crystal	symmetry	case	expt.	method	remark	result
TiCoNi2Al2	P3m1, #156	(11-20)-oriented surface, 6.2 Å thick layer	-	DFT (PBE)	-	computed band gap 0.00 eV
KLaTi2O6	Amm2, #38	F at the O position (F_O) (site 2 of 3), 8.33% F doping	-	PBE0	-	computed widest gap near the Fermi level 3.448 eV; computed gap between filled and empty levels 0.000 eV
Ag2BrCl	P4/mmm, #123	-	-	DFT (PBE)	-	highest zone-centre vibration of the computed cell 141.8 cm⁻¹; energy of mixing from AgCl and AgBr in the Fm-3m structure 4.332 meV/atom
Ba2ZrNbO6	P4/mmm, #123	neutral interstitial Nb (Nb_i), 30-atom cell, chemical potentials of the pure elements	-	PW91	doubtful: it includes the strain energy of another functional's geometry	defect formation energy 7.37 eV
CdHgSTe	P3m1, #156	-	-	SevenNet-l3i5 (machine-learned potential)	-	elastic constant C44 10.06 GPa; Poisson's ratio (Hill average) 0.371; longitudinal speed of sound in a polycrystal 2.861 km/s; transverse speed of sound in a polycrystal 1.296 km/s; elastic Debye temperature 137.8 K
BiSbSeTe2	P2/m, #10	atomically thin sheet, 2L	-	r2SCAN+D3(BJ)	-	cleavage energy 0.32 J/m²
C15 ZrV2	Fd-3m, #227	Hf at the Zr position (Hf_Zr), 1 out of 8	-	DFT (PBEsol)	-	substitution energy -0.06 eV
Pt3NiSi4	Pm, #6	-	-	DFT (PBEsol)	-	density of states within about 0.4 eV of the Fermi level 0.281 states/eV per atom
2H-MoTe2	P63/mmc	sheet, 2 layers	MoTe2 (P63/mmc): electron affinity 4.14 eV (film, 5.6 nm, UPS valence edge combined with the Tauc gap)	vdW-DF-cx	-	electron affinity 3.82 eV
KMnS2	C2/c, #15	-	-	DFT-LDA	-	largest spin moment on one atom 1.575 μB
CaMg2Sb2	P-3m1, #164	(0001)-oriented surface, 22.4 Å thick layer	-	DFT (PBEsol)	-	electron affinity 2.88 eV
TaC	-	thin film exposing the (001) face, ≈11 Å thick, Ta → Hf substitution at the outermost Ta sites	-	DFT (PBEsol)	-	mean distance to the nearest neighbour 2.197 Å; height between the outermost atoms 8.926 Å; distance from a replaced site to the nearest atom of the rest of the film 2.180 Å
rocksalt HfN	-	-	volume 11.53 Å³/atom (diffraction)	DFT (PBEsol)	-	volume 11.3 Å³ per atom
rocksalt RbCl	Fm-3m, #225	(001)-oriented surface, 13.1 Å thick layer	bulk RbCl (NaCl type, Fm-3m): band gap 8.2 eV	r2SCAN+D3(BJ)	-	computed band gap 5.56 eV
Sc2InAlO6	R3, #146	neutral Sc vacancy (V_Sc) (site 2 of 2), 40-atom cell, chemical potentials of the pure elements	-	DFT (PBE)	-	defect formation energy 12.45 eV
Li2MnFeAs2O8	Pmc21, #26	-	-	hybrid DFT (HSE06)	not the ground state	largest spin moment on one atom 4.610 μB
PdNi	R-3m, #166	(11-20)-oriented surface, 9.3 Å thick layer	-	DFT (PBE)	-	density of states within about 0.2 eV of the Fermi level 1.593 states/eV per atom; spin polarisation near the Fermi level -84.09 %; largest spin moment on one atom 0.906 μB
half-Heusler TiFeSb	-	-	-	DFT (PBEsol)	-	energy of formation -0.42 eV per atom
BiSc3Se2Te3S	-	atomically thin sheet	-	DFT (PBE)	doubtful	ionization potential 5.81 eV
Na2LiGa3S3Se3	P31m, #157	-	-	r2SCAN+D4	doubtful	hole mass (harmonic mean over directions) 0.579 m_e
Sr2PbO4-type Cd2SnO4	-	-	volume 12.51 Å³/atom (diffraction)	SevenNet-l3i5 (machine-learned potential)	-	volume 13.3 Å³ per atom
chalcopyrite CdGeAs2	-	(110)-oriented surface, 4.2 Å thick layer	-	DFT (PBEsol)	-	electron affinity 4.39 eV
TaNb4VN6	P-6, #174	-	-	DFT (PBEsol)	-	volume 10.9 Å³ per atom
CaMnSi	P4/nmm	(100) surface, 7.8 Å film	-	DFT (PBEsol)	-	density of states within about 0.2 eV of the Fermi level 0.592 states/eV per atom; spin polarisation near the Fermi level 6.34 %; largest spin moment on one atom 2.424 μB
cubic BAs	F-43m, #216	(110)-oriented surface, 16.9 Å thick layer	-	PBE+D3(BJ)	doubtful: it includes the strain energy of another functional's geometry	surface energy 1.91 J/m²
CuAl3	C2/m, #12	-	-	DFT (PBEsol)	-	density of states within about 0.2 eV of the Fermi level 0.338 states/eV per atom; mean Fermi velocity 11.32 10⁵ m/s
RuIr2Si6	P-3m1, #164	neutral Ru on the Si site (Ru_Si) (next to 4 Ir), 36-atom cell, chemical potentials of the pure elements	-	DFT (r2SCAN)	-	defect formation energy 0.96 eV
VZr2NbO8	I-4, #82	-	-	DFT (PBEsol)	-	largest spin moment on one atom 1.327 μB
6R-TaS2	-	atomically thin sheet, layer count 1	-	DFT (r2SCAN)	-	density of states within about 0.2 eV of the Fermi level 0.472 states/eV per atom
2-MnP4	P-1, #2	Fe at the Mn position (Fe_Mn), 25% Fe doping	-	DFT-LDA	doubtful: the moment doesn't fit the electron count, so bands are partly filled on this k-mesh	net spin moment of the cell 0.801 μB; largest spin moment on one atom 0.535 μB
BaThBr6	Pmma, #51	Sc at the Th position (Sc_Th), 1 out of 4	-	r2SCAN+D3(BJ)	-	lattice constant a 9.501 Å; lattice constant b 4.407 Å; lattice constant c 11.82 Å; mean distance from the doped site to its 9 nearest neighbours 3.004 Å; change in volume per atom -1.144 %
GaS	P63mc, #186	atomically thin sheet, 2L	GaS (hexagonal layered, P63/mmc): optical gap 3.02 eV (few layers, film, 2 layers, UV-visible absorption spectroscopy)	r2SCAN+rVV10	-	computed band gap 2.35 eV